hybrid DFT (HSE06) predicts that Hf2PbN (P63/mmc) has a calculated Eg of 0.00 eV.

r²SCAN+D3(BJ)-ATM gives CsSbCl6 (R-3) (+2.4% biaxial strain parallel to (0001), zero out-of-plane strain) (remark: without LO-TO splitting) a highest optical phonon frequency at Γ of 323 cm^-1.

DFT (r2SCAN) predicts that C2NbMo3 (P-3m1) has a ΔEf of -0.26 eV per atom.

OFR2 predicts that ScTi5 (P-62m) has a density of states within about 0.4 eV of the Fermi energy of 1.128 states/eV per atom.

DFT (r2SCAN) predicts that BaNi2P2 (I4/mmm) (under 1.5 GPa pressure) has a calculated Eg of 0.00 eV. Measurements on BaNi2P2 (I4/mmm) at ambient pressure find a band gap of 0 eV (a metal, no gap).

DFT (r2SCAN) gives KNa2Au3P2 (R-3m) (+1.5% shear deformation between [1-100] and [0001]) (remark: without LO-TO splitting) a highest optical phonon frequency at Γ of 358 cm^-1.

HISS+SOC gives NbMo2 (Cmcm) a calculated Eg of 0.00 eV.

DFT-PBEsol gives CdIn2GeN4 (I-42m) (remark: without LO-TO splitting) a highest optical phonon frequency at Γ of 688 cm^-1.

DFT (LDA) gives Ti6PdSb2 (P-62m) a density of states within about 0.2 eV of the Fermi energy of 0.859 states/eV per atom.

vdW-DF-cx predicts that LaPtSbO6 (P312) has a calculated Eg (direct) of 2.372 eV.

DFT (r2SCAN) gives beta1-Cu3Al (Fm-3m) (-1% uniaxial deformation along [001]) an atomic volume of 12.1 Å³ per atom.

hybrid DFT (HSE06) gives Cs2TeCl4I2 (I4/mmm) a calculated Eg of 2.32 eV.

optPBE-vdW predicts that Sc2IrSn (P4/mmm) has a density of states within about 0.2 eV of the Fermi energy of 0.617 states/eV per atom.

hybrid DFT (HSE06) gives ordered Sc0.5Al0.5N (C2/m) a calculated Eg (direct) of 2.836 eV.

rVV10 predicts that TaWMo2S8 (P3m1) (+0.5% biaxial strain in the (0001) plane) has a density of states within about 0.4 eV of the Fermi energy of 0.192 states/eV per atom, a strain-induced change in total energy of 0.717 meV atom⁻¹ and a ⟨σ∥⟩ (tension positive) of 1.259 GPa.

DFT-PBEsol gives InGa2AlAs4 (I-4) (remark: without LO-TO splitting) a highest optical phonon frequency at Γ of 339 cm^-1.

optB88-vdW gives Sc4MoWN8 (F222) a direction-averaged hole mass mh (harmonic mean) of 0.958 m_0.

hybrid DFT (HSE06) gives ZrNbV4 (F-43m) (-0.5% uniaxial strain along [111]) a density of states within about 0.2 eV of the Fermi energy of 1.439 states/eV per atom, a strain-induced change in total energy of -0.121 meV atom⁻¹ and a uniaxial stress (tension positive) of 0.510 GPa.

PET-MAD-S 1.6+D3(BJ) (machine-learned potential) gives In3GaTe2Se2 (R3m) an incompressibility of 28 GPa.

DFT (r2SCAN) gives open-framework Si (Si24) (+0.8% uniaxial deformation along [010]) a calculated Eg (direct) of 0.806 eV. In the lab, unstrained Si (Cmcm) shows a smallest direct gap of 1.51 eV (single crystal, optical absorption).

GAM predicts that MgCu2Se2 (P-3m1) has an atomic volume of 19.4 Å³ per atom.

MN15-L gives Pb3Ge5 (Amm2) (+2.25% biaxial strain in the (010) plane) a density of states within about 0.2 eV of the Fermi energy of 0.231 states/eV per atom.

DFT (LDA) gives Ti3Ta3C4Si2 (P3m1) (remark: doubtful: it includes the strain energy of another functional's geometry) a ΔEf of -0.81 eV per atom.

r²SCAN+D3(BJ) gives ZrTi2SSe5 (P3m1) (remark: without LO-TO splitting) a highest optical phonon frequency at Γ of 333 cm^-1.

PET-OMat-S (machine-learned potential) gives Ag3SbO4 (P-43n) (-1% uniaxial deformation along [110]) (remark: without LO-TO splitting) a highest optical phonon frequency at Γ of 644 cm^-1.

TM gives Ag2GaBSSe3 (P1) (remark: doubtful: the cell isn't fully relaxed) a direction-averaged hole mass mh (harmonic mean) of 0.382 m_0 and a mixing energy relative to Ag2B2SSe3 and Ag2Ga2SSe3 in the C2 structure of -0.105 meV atom⁻¹.

DFT (r2SCAN) gives Ca3Mg3La4 (P2/m) (remark: doubtful) a calculated Eg of 0.00 eV.

PET-MAD-S 1.6 (machine-learned potential) predicts that CsRb3H4Po4 (Imm2) has a ΔEf of -0.63 eV per atom.

hybrid DFT (HSE06) predicts that TlCu2InCl6 (R-3) (under 2 GPa pressure) has a (V − V0)/V0 of -9.856 %.

PET-MAD-S 1.6+D3(BJ) (machine-learned potential) predicts that BiSeBr (P63mc) (+2.25% biaxial strain parallel to (0001)) has an atomic volume of 32.1 Å³ per atom.

DFT (r2SCAN) gives Sr2GeO4 (Fddd) a ΔEf of -2.73 eV per atom.

r²SCAN+rVV10 gives ordered Ti3Te0.5Se1.5 (Amm2) (remark: without LO-TO splitting) a highest optical phonon frequency at Γ of 335 cm^-1.